Simulation summary

Task: estimate the OFR2 result for Au$_{3}$GaBi$_{2}$ (space group I4/mmm, no. 139).
Answer: volume 23.1 Å³/atom

Q: What does PET-MAD-S 1.6+D3(BJ) (machine-learned potential) give for Ti$_{2}$Pt$_{2}$InBi (space group I$\bar{4}$2d, no. 122)?
A: The elastic constant C44 is 50.50 GPa, the highest zone-centre vibration of the computed cell is 242.4 cm⁻¹, the Poisson's ratio (Hill average) is 0.339, the longitudinal speed of sound in a polycrystal is 4.162 km/s, the transverse speed of sound in a polycrystal is 2.057 km/s and the elastic Debye temperature is 252.7 K.

Q: What does PET-OMAD-S (machine-learned potential) give for 4H-SiC (space group P6$_{3}$mc, no. 186) (-1.5% biaxial strain in the (11-20) plane, other dimensions held)?
A: The energy relative to the unstrained cell is 8.333 meV/atom and the mean in-plane stress, positive in tension is -8.845 GPa.

Task: estimate the PBEsol result for ZnCd$_{4}$S$_{4}$Te (space group I$\bar{4}$, no. 82).
Answer: hole mass (harmonic mean over directions) 0.261 m_e, shear modulus (Hill average) 18.98 GPa, Young's modulus (Hill average) 51.43 GPa, elastic constant C11 80.01 GPa and elastic constant C12 45.31 GPa

Task: estimate the OFR2 result for Mg$_{5}$ZnTe$_{3}$Se$_{3}$ (space group R3, no. 146).
Answer: hole mass (harmonic mean over directions) 0.454 m_e

Task: estimate the PBEsol result for Pt3Ni2Ag (space group P4/mmm).
Answer: density of states within about 0.2 eV of the Fermi level 1.226 states/eV per atom, spin polarisation near the Fermi level -39.58 %, shear modulus (Hill average) 80.37 GPa, Young's modulus (Hill average) 215.5 GPa, elastic constant C11 370.0 GPa and elastic constant C12 140.7 GPa

Task: estimate the r²SCAN result for BaAu2GaGe (space group I-4m2).
Answer: density of states within about 0.2 eV of the Fermi level 0.438 states/eV per atom, Drude plasma energy (mean over directions) 5.083 eV, Drude plasma energy (in the basal plane) 5.797 eV, Drude plasma energy (along c) 3.211 eV, resistivity times mean free path, ρλ (mean over directions) 14.64 10⁻¹⁶ Ω m² and resistivity times mean free path, ρλ (in the basal plane) 11.40 10⁻¹⁶ Ω m²

Task: estimate the PET-MAD-S 1.6 (machine-learned potential) result for Hf$_{2}$ZnGa (space group P4/mmm, no. 123).
Answer: formation energy -0.35 eV/atom

Task: estimate the vdW-DF-cx result for Ga$_{2}$B$_{2}$N$_{2}$SbAs (space group Cm, no. 8).
Answer: density of states within about 0.2 eV of the Fermi level 0.085 states/eV per atom

In the lab, unstrained V2O5 (Pmmn) shows a band gap of 2.34 eV.
Task: estimate the r2SCAN+D3(BJ) result for alpha-V2O5 (space group Pmmn) (-1.5% biaxial strain in the (100) plane).
Answer: calculated band gap 2.02 eV

Q: What does M06-SX give for Sc$_{2}$Ru$_{3}$Ni (space group R$\bar{3}$m, no. 166)?
A: The calculated band gap is 0.00 eV.

Q: What does PBEsol give for Y$_{3}$InO (space group Pm$\bar{3}$m, no. 221)?
A: The volume is 21.0 Å³/atom.

Q: What does PBEsol give for BaZn$_{2}$AlSn (space group I4mm, no. 107)?
A: The phonon-limited resistivity at 300 K is 25.2 μΩ cm.

Q: What does PBEsol give for ordered LiMg$_{0.5}$Cd$_{0.5}$ (space group Fm$\bar{3}$m, no. 225)?
A: The phonon-limited resistivity at 300 K is 8.2 μΩ cm.

Task: estimate the rSCAN result for Ta$_{2}$Si (space group I4/mcm, no. 140) (-1.2% uniaxial strain along [100]).
Answer: density of states within about 0.2 eV of the Fermi level 0.506 states/eV per atom, energy relative to the unstrained cell 1.826 meV/atom and uniaxial stress, positive in tension -2.924 GPa

Q: What does PBEsol+SOC give for alpha-VIr (space group Cmmm, no. 65) (-1% uniaxial strain along [100])?
A: The calculated band gap is 0.00 eV.

Q: What does HSE06+D3(BJ) give for 3R-Lu$_{2}$CCl$_{2}$?
A: The calculated band gap is 1.69 eV.

Q: What does Stillinger-Weber (force field) give for HgZn$_{5}$Se$_{6}$ (space group P3m1, no. 156)?
A: The elastic constant C44 is 22.00 GPa, the Poisson's ratio (Hill average) is 0.317, the longitudinal speed of sound in a polycrystal is 4.045 km/s, the transverse speed of sound in a polycrystal is 2.092 km/s and the elastic Debye temperature is 243.1 K.

Task: estimate the PET-OMAD-S (machine-learned potential) result for MgZn$_{5}$Se$_{6}$ (space group P3m1, no. 156).
Answer: lowest optical phonon at the zone centre (negative if imaginary) 28.38 cm⁻¹

Task: estimate the PBEsol result for Mn$_{2}$YBiO$_{6}$ (space group R3, no. 146) (on the lattice of Mg2YBiO6).
Answer: lowest optical phonon at the zone centre (negative if imaginary) 107.7 cm⁻¹

Q: What does PET-OMat-S+D3(BJ) (machine-learned potential) give for Te$_{4}$Bi$_{3}$AsSe$_{2}$ (space group Cm, no. 8)?
A: The lowest optical phonon at the zone centre (negative if imaginary) is 38.94 cm⁻¹.

Task: estimate the BLYP result for Sr2Ca2SbBiO (space group I4mm).
Answer: calculated smallest direct gap 1.068 eV

Task: estimate the PBEsol result for AlLaAgIn (space group F$\bar{4}$3m, no. 216).
Answer: shear modulus (Hill average) 4.85 GPa, Young's modulus (Hill average) 14.22 GPa, elastic constant C11 81.83 GPa, elastic constant C12 61.70 GPa, elastic constant C44 2.83 GPa and Poisson's ratio (Hill average) 0.465

Task: estimate the HSE06 result for BeCuGaS$_{3}$ (space group Cm, no. 8).
Answer: lowest optical phonon at the zone centre (negative if imaginary) 89.38 cm⁻¹

Q: What does PBEsol give for Cs$_{3}$KAg$_{2}$P$_{2}$ (space group Pm, no. 6) (remark: doubtful)?
A: The mean electron effective mass is 0.43 m_e.

Measurements on ZnP2 (tetragonal, P41212) find a formation enthalpy of -101.7 kJ/mol (298 K).
Task: estimate the LDA result for ZnP$_{2}$ (space group Pna2$_{1}$, no. 33).
Answer: formation energy -0.26 eV/atom

Experiment gives KZnAs (P63/mmc) a volume of 26.43 Å³/atom (diffraction).
Q: What does r2SCANh give for KZnAs (space group P$\bar{6}$m2, no. 187)?
A: The volume is 26.4 Å³/atom.

Q: What does r2SCAN+rVV10 give for WSnS$_{2}$Se$_{2}$ (space group P$\bar{3}$m1, no. 164) (on the lattice of VSnS2Se2)?
A: The calculated band gap is 0.00 eV.

Task: estimate the PET-MAD-S 1.6+D3(BJ) (machine-learned potential) result for CsRbNa$_{2}$TiTe$_{4}$ (space group P2, no. 3).
Answer: volume 39.8 Å³/atom

Q: What does r²SCAN give for Li$_{4}$GaBr$_{5}$ (space group I4/m, no. 87)?
A: The volume is 23.1 Å³/atom.

Task: estimate the HSE06 result for Sc$_{3}$CoCu$_{2}$ (space group P2/m, no. 10).
Answer: calculated band gap 0.00 eV

Task: estimate the HSE06 result for BaCaCu$_{2}$P$_{2}$ (space group P$\bar{3}$m1, no. 164).
Answer: elastic constant C44 42.71 GPa, Poisson's ratio (Hill average) 0.211, longitudinal speed of sound in a polycrystal 5.216 km/s, transverse speed of sound in a polycrystal 3.157 km/s and elastic Debye temperature 377.1 K